Simulation summary

Cu2Cd Laves phase [P63/mmc] by DFT-r2SCAN → magnetic moment per atom 0.0 μ_B/atom
orthorhombic Pb2Mn2Si2O9 [Pca21] by r²SCAN+U → elastic shear modulus 46 GPa, E-modulus 116 GPa
cubic NF3 (trifluoramine) [Pa-3] by r²SCAN+rVV10 → density 2.15 g/cc, cohesive energy 2.39 eV per atom
GaSe [Pnnm], (120) surface by DFT-r2SCAN → surface energy per unit area 0.4 J/m²
rhombohedral sodium vanadium telluride (Na2VTe2) [R-3m] by HSE06+D3 (remark: the magnetic order is undecided) → maximum magnetic moment on an individual atom 2.73 μB, saturation magnetization 0.28 T, energy of the lowest non-ferromagnetic order relative to the ferromagnetic state 0.0 meV per magnetic atom
rhombohedral intermetallic Sn2Bi [R-3m] by DFT-r2SCAN → E_f 0.0 eV per atom
hexagonal intermetallic ReIr2 [P63/mmc], (0001) surface by r²SCAN+rVV10 → surface energy per unit area 2.4 J/m²
tetragonal TaBO4 (tantalum orthoborate) [I41/a], (114) surface by DFT-r2SCAN → surface energy per unit area 0.7 J/m²
orthorhombic intermetallic TaNiIr [Pnma], (100) surface, no spin by DFT-r2SCAN → work function 4.2 eV
trigonal B2P2O7F2 [P3] by DFT-r2SCAN → magnetic moment per atom 0.0 μ_B/atom
tetragonal lanthanum palladium silicide (LaPdSi3) [I4mm], spin-orbit: if heavy by linear response in r²SCAN → electron-phonon coupling constant λ 0.42; vs measured: electron–phonon coupling constant 0.51 (polycrystal, by McMillan's formula, from Tc and Debye temperature)
rhombohedral BaNiF6 (barium hexafluoronickelate(IV)) [R-3m], element: F by r²SCAN-L → average nuclear shielding constant of fluorine-19 357 ppm, site-to-site variation in ¹⁹F isotropic magnetic shielding 0 ppm